Simulation summary

With r2SCAN+rVV10, we obtain for CsY₁₀Ni₈Bi₈Te₄ (Pm, No. 6) a shear modulus of 25 GPa and a tensile modulus of 64 GPa.
Calculations on Si₅O(AsO₄)₆ (P3̄1c, No. 163) with r2SCAN yield an atomic volume of 13.4 A^3/atom.
Calculations on La₃Ge₅ (R32, No. 155) with r2SCAN yield a bulk modulus B of 71 GPa.
With r2SCAN, we obtain for AcVO₄ (I4₁/a, No. 88) a net magnetic moment μ of 0.00 μB/atom.
With r2SCAN+U, we obtain for ordered Sr₂FeW₀.₂Mo₀.₈O₆ (P1̄, No. 2) a mass of O₂ liberated in step 1 per unit mass of starting material of 3.9 %.
Calculations on the (101̄) ordered Zn₂Ga₀.₅Al₂.₅S₆ surface (P1, No. 1) with r2SCAN yield a surface energy per unit area of 0.55 J/m2.
Calculations on the (001) K₉Sc₆Sb₇Se₂₄ surface (C2/m, No. 12) with r2SCAN+rVV10 (remark: may be polar) yield a surface energy per unit area of 0.57 J/m2.
Calculations on La₂CdP₄ (P2₁, No. 4) with r2SCAN yield a formation energy from the elements of -1.08 eV/atom.
With r2SCAN, we obtain for Ag₇ZnMnGa₇O₈S₈ (P1, No. 1) a formation energy from the elements of -1.07 eV/atom.
Calculations on SrCu₉Si₄ (I4/mcm, No. 140) with r2SCAN yield a bulk modulus B of 136 GPa.
Calculations on the (110) TiNb₃SiS₄ surface (I4/mcm, No. 140) with r2SCAN yield a surface energy per unit area of 0.00 J/m2.
With r2SCAN, we obtain for LiCa₃PtO₆ (R3̄c, No. 167) an atomic volume of 12.0 A^3/atom.
Calculations on NaBiS2 (C2/c) with HSE06 with spin-orbit coupling yield a calculated energy gap of 0.36 eV. When NaBiS2 (alloy, Fm-3m) is measured, the band gap is 1.4 eV (nanostructure, optical absorption).
Calculations on Pd₉Au₂Hg₂InSb₂ (Amm2, No. 38) with r2SCAN yield a formation energy from the elements of -0.34 eV/atom.
With r2SCANh, we obtain for Ag16Cd8Ge7SeS32 (P1) (no spin) a formation energy from the elements of -0.43 eV/atom.
With r2SCAN, we obtain for the (221) LiThCu₄ surface (Cmmm, No. 65) a workfunction of 3.51 eV.